Simulation summary

When Y12AuNb3O28 (P2, #3) is calculated with HSE, the E_f is -3.23 eV per atom. When AgCdGaTe3 (Cm, #8) is calculated with r2SCAN+rVV10, the E_f is -0.35 eV per atom. When Y3Cu2Al9 (Immm, #71) is calculated with r²SCAN, the E_f is -0.46 eV per atom. We ran r²SCAN on Nb3IrB4 (P-6m2, #187) and found that its E_f is -0.69 eV per atom. When Ba4PdSe5 (I4/m, #87) is calculated with HSE, the E_f is -1.69 eV per atom. We ran r²SCAN on Na3Dy4CuPd24O32 (R3, #146) and found that its E_f is -1.22 eV per atom. When zinc metasilicate (P4/mbm, #127) is calculated with r2SCAN+rVV10, the E_f is -2.35 eV per atom. Experimentally, ZnSiO3 (phase not stated) has a formation enthalpy of -1262 kJ/mol. When Li2Mg2O3 (R-3m) is calculated with r²SCAN, the E_f is -2.54 eV per atom. When AgCuZnSiTe4 (Pc, #7) is calculated with HSE, the E_f is -0.31 eV per atom. When Sr4PdSe3 (R-3m) is calculated with r²SCAN, the E_f is -1.87 eV per atom. When Bi2MgO4 (P42/mbc, #135) is calculated with r²SCAN, the E_f is -1.76 eV per atom. When Ca7Mg2Te4Se5 (Imm2, #44) is calculated with r²SCAN, the E_f is -1.90 eV per atom. We ran r²SCAN on Sr3Mg4ON4 (P2/m, #10) and found that its E_f is -1.19 eV per atom. When PdSiSe3 (C2/m) is calculated with r2SCAN+rVV10, the E_f is -0.46 eV per atom. We ran r²SCAN on Dy14In2O23(O2) (P1, #1) and found that its E_f is -3.53 eV per atom. When CdZn3(SeH)Se3Cl (P21/m, #11) is calculated with HSE06+D3, the E_f is -0.74 eV per atom. When TaNiBe (Imma, #74) is calculated with r²SCAN, the E_f is -0.28 eV per atom. When GaHfSe3 (R-3, #148) is calculated with r2SCAN+rVV10, the E_f is -1.08 eV per atom. We ran r²SCAN on chromium monosilicide (P4/nmm, #129) and found that its E_f is -0.14 eV per atom. When CrSi (P213) is measured, the formation enthalpy is -15 kcal/mol (298 K). We ran r²SCAN on MgZnAlO2(BO3) (Pmc21, #26) and found that its E_f is -2.69 eV per atom. We ran r2SCAN+D4 on Bi2CdO4 (C2/m) and found that its E_f is -1.31 eV per atom. When Be3MoN4 (Pmn21, #31) is calculated with r2SCANh, the E_f is -0.91 eV per atom. When Sc6RuSn2 (P-62m, #189) is calculated with r²SCAN, the E_f is -0.59 eV per atom. When ScP (F-43m) is calculated with HSE06+D3, the E_f is -1.06 eV per atom. In experiments on ScP (Fm-3m), the formation enthalpy is -343 kJ/mol (298 K, Knudsen effusion at 1767-2209 K).